{"compound": "P4As", "space_group": "I4/mmm, No. 139", "method": "AM05", "volume [Å³ per atom]": 17.3}
{"compound": "CrB2", "space_group": "P63/mmc, No. 194", "method": "r2SCAN+rVV10", "volume [Å³ per atom]": 7.7, "experimental value": "CrB2 (P6/mmm): volume 7.82 Å³/atom (diffraction)"}
{"compound": "cubic TiSrO3", "space_group": "Pm-3m, No. 221", "method": "GGA-PBEsol", "volume [Å³ per atom]": 11.8, "experimental value": "volume 11.91 Å³/atom (diffraction)"}
{"compound": "AgCu3O2", "space_group": "R-3m", "system": "at 4 GPa", "method": "vdW-DF-cx", "volume [Å³ per atom]": 13.5}
{"compound": "AuNiPdSn", "space_group": "P3m1", "system": "-1% biaxial strain in the (11-20) plane", "method": "GGA-PBE", "volume [Å³ per atom]": 18.7}
{"compound": "PtZrS2Se2", "space_group": "P3m1, No. 156", "method": "rev-vdW-DF2", "volume [Å³ per atom]": 21.8}
{"compound": "TiNbSr2O6", "space_group": "P4/mmm, No. 123", "method": "LDA", "volume [Å³ per atom]": 12.1}
{"compound": "Sr2TiRuO6", "space_group": "P4/mmm", "system": "-3% biaxial strain in the (001) plane", "method": "optB88-vdW", "volume [Å³ per atom]": 11.7}
{"compound": "VIn2PO8", "space_group": "Amm2, No. 38", "system": "+3.6% equibiaxial strain in (001)", "method": "r²SCAN", "volume [Å³ per atom]": 13.4}
{"compound": "CdPb5Te6", "space_group": "C2/m, No. 12", "method": "SevenNet-0 (machine-learned potential)", "volume [Å³ per atom]": 34.3}
{"compound": "ordered Ge0.75Si0.25O2", "space_group": "C2/m, No. 12", "system": "under uniaxial strain of -0.8% in the [001] direction", "method": "PET-OMAD-S+D3(BJ) (machine-learned potential)", "volume [Å³ per atom]": 8.9}
{"compound": "ZrSF2", "space_group": "P4/mmm, No. 123", "method": "PET-OMAD-S (machine-learned potential)", "volume [Å³ per atom]": 21.0}